Simulation summary

1. VMn2Tl (Fm-3m): MACE-MPA-0 (machine-learned potential) longitudinal wave velocity of the polycrystalline aggregate 4.198 km s⁻¹, speed of sound (shear waves, polycrystal) 2.259 km s⁻¹, ΘD (elastic) 302.7 K
2. delta-NbN, on the lattice of ZrN: PET-MAD-S 1.6 (machine-learned potential) longitudinal wave velocity of the polycrystalline aggregate 6.174 km s⁻¹, speed of sound (shear waves, polycrystal) 2.631 km s⁻¹, ΘD (elastic) 384.9 K; vs observed: unstrained NbN (Fm-3m): Debye temperature = 363 K (calorimetric, heat capacity); unstrained NbN (hexagonal epsilon-NbN, P63/mmc): longitudinal speed of sound = 8.77 km/s (ceramic, 300 K, ultrasonic interferometry), transverse speed of sound = 4.91 km/s (ceramic, 300 K, ultrasonic interferometry)
3. rock-salt ScN (Fm-3m, cubic): GGA-PBEsol longitudinal wave velocity of the polycrystalline aggregate 9.993 km s⁻¹, speed of sound (shear waves, polycrystal) 6.187 km s⁻¹, ΘD (elastic) 909.9 K; vs observed: Debye temperature = 721 K
4. bcc Fe (Im-3m, cubic): PET-OMat-S (machine-learned potential) longitudinal wave velocity of the polycrystalline aggregate 5.335 km s⁻¹, speed of sound (shear waves, polycrystal) 3.169 km s⁻¹, ΘD (elastic) 464.4 K; vs observed: longitudinal speed of sound = 5950 m/s (298 K, electrolytic iron), transverse speed of sound = 3.23 km/s (293 K, isotropic solid), Debye temperature = 467 K (α, bcc)
5. rock-salt GeS: PET-OMat-S (machine-learned potential) longitudinal wave velocity of the polycrystalline aggregate 5.130 km s⁻¹, speed of sound (shear waves, polycrystal) 2.941 km s⁻¹, ΘD (elastic) 357.8 K
6. BaTiO3 (Pm-3m, cubic), on the lattice of BaSnO3: PET-OMat-S (machine-learned potential) longitudinal wave velocity of the polycrystalline aggregate 6.000 km s⁻¹, speed of sound (shear waves, polycrystal) 3.709 km s⁻¹, ΘD (elastic) 497.1 K; vs observed: unstrained BaTiO3 (P4mm): longitudinal speed of sound = 5.3 km/s (piezoelectric transducer material), transverse speed of sound = 3160 m/s (298 K, poled ceramic, constant D)
7. cubic ScF3: PET-MAD-S 1.6 (machine-learned potential) longitudinal wave velocity of the polycrystalline aggregate 7.660 km s⁻¹, speed of sound (shear waves, polycrystal) 4.048 km s⁻¹, ΘD (elastic) 530.6 K
8. MgZnIn4O8 (F-43m, cubic): SevenNet-0+D3(BJ) (machine-learned potential) longitudinal wave velocity of the polycrystalline aggregate 5.735 km s⁻¹, speed of sound (shear waves, polycrystal) 2.801 km s⁻¹, ΘD (elastic) 398.3 K